Calculations on V3B2 (P4/mbm) with DFT-PBE yield a magnetization M of 0.00 μB per atom. Calculations on RbSnICl$_2$ (Pnma) with r²SCAN+rVV10 yield a density of 3.91 g cm⁻³ and a cohesive energy of the solid of 3.12 eV/atom. Calculations on ThPO$_3$F$_3$ (Cc) with DFT-r2SCAN yield an E$_f$ of -3.48 eV/atom. Calculations on Na2Mn(SO4)F2 (C2/c) with DFT-r2SCAN yield a computed bandgap of 3.48 eV. Calculations on CrTiN2 (R-3m) with DFT-PBE yield a density of 5.79 g cm⁻³, a ΔE vs. competing phases of 42 meV/atom, a cohesive energy of the solid of 6.06 eV/atom and a DOS at E$_F$ of 0.26 per eV per atom. When KCuCrF6 (P21/c) is measured, the volume is 13.50 Å³/atom (diffraction). Calculations on KCuCrF$_6$ (P$\bar{1}$) with DFT-r2SCAN yield an average volume per atom of 14.2 Å3/atom. Calculations on U$_3$Pt$_7$ (I4/mmm) with DFT-r2SCAN (remark: the crystal is unstable) yield a −ΔE$_{rxn}$ with H2O(s) of 1.89 eV per molecule. With DFT-HSE06, we obtain for Cu$_4$TiTe$_4$ (R3m) a computed bandgap of 0.24 eV.